Computed values

| Compound | Symmetry | System | Theory | Remark | Result | experimental value |
|---|---|---|---|---|---|---|
| 4H-silicon carbide | - | - | DFT (LDA) | - | m_e* 0.36 m_e | electron mass = 0.36 m_e (4H, conductivity) |
| w-boron nitride | P63mc, No. 186 | - | DFT (PBE) | - | atomic volume 6.0 Å^3/atom | BN (F-43m): volume = 5.91 Å³/atom (diffraction) |
| CsRbHfCl6 | F-43m | - | SevenNet-l3i5 (machine-learned potential) | without LO-TO splitting | highest phonon wavenumber at q = 0 (without LO–TO splitting) 317 cm-1 | - |
| bismuth(III) telluride | R-3m, No. 166 | (0001) plane strained biaxially by +2.4% | PBE+D3(BJ) | without LO-TO splitting | highest phonon wavenumber at q = 0 (without LO–TO splitting) 134 cm-1 | unstrained Bi2Te3 (tetradymite, R-3m): highest zone-centre phonon = 134 cm⁻¹ (Raman spectroscopy) |
| Zn7MgO8 | P3m1, No. 156 | (0001) plane strained biaxially by -3% | rigid-ion Morse (force field) | - | atomic volume 11.4 Å^3/atom | - |
| SnSiO4 | R-3m, No. 166 | - | HSE06@PBE | - | calculated E_gap 4.73 eV | - |
| NbTiO4 | Cmmm, No. 65 | shear strain of +1.5% between the [001] and [010] directions | SevenNet-l3i5 (machine-learned potential) | - | strain-induced change in total energy 0.696 meV/atom; shear stress σ_s 1.291 GPa | - |
| bismuth selenochloride | Pnma, No. 62 | - | PBE+D3(BJ) | - | m_e* 0.34 m_e | - |
| AlB2-type ZrB2 | P6/mmm | +1.2% uniaxial strain along [11-20] | DFT (r2SCAN) | - | N(E) within ~0.2 eV of E_F 0.102 states/eV per atom; strain-induced change in total energy 2.440 meV/atom; uniaxial stress (+ tensile, − compressive) 6.338 GPa | - |
| Zn4PdPtLi2 | R-3m, No. 166 | -1% uniaxial strain parallel to [11-20] | DFT (PBEsol) | - | atomic volume 13.3 Å^3/atom | - |
| CrSr2N3 | P-1, No. 2 | - | DFT (r2SCAN) | - | a 5.721 angstrom; lattice parameter b 5.968 angstrom; lattice parameter c 6.660 angstrom; density 4.758 g/cm³; mean nearest-neighbour distance 2.049 angstrom; shortest center-to-vertex distance in the N coordination polyhedron 1.713 angstrom | a = 5.718, b = 5.954, c = 6.659 Å (single crystal, 173 K, single-crystal X-ray diffraction, on the paper's own axes) |
| Ga7N4P3 | R3m, No. 160 | - | DFT (PBEsol) | - | a 3.456 angstrom; lattice parameter c 60.15 angstrom; density 5.100 g/cm³; mean nearest-neighbour distance 2.059 angstrom | - |
| Mo3WSe5Te3 | P3m1, No. 156 | 4 GPa | HSE06@PBE | - | calculated E_gap 0.72 eV | - |
| TiHfSr2O6 | Amm2, No. 38 | (010) plane strained biaxially by -1.6% | DFT (PBEsol) | - | atomic volume 12.7 Å^3/atom | - |
| SrBaAsI | R3m, No. 160 | - | DFT (PBEsol) | - | calculated direct band gap 1.256 eV | - |
| zinc-blende molybdenum mononitride | - | - | PET-OMat-S (machine-learned potential) | - | atomic volume 12.5 Å^3/atom | MoN (P63mc): volume = 10.01 Å³/atom (diffraction) |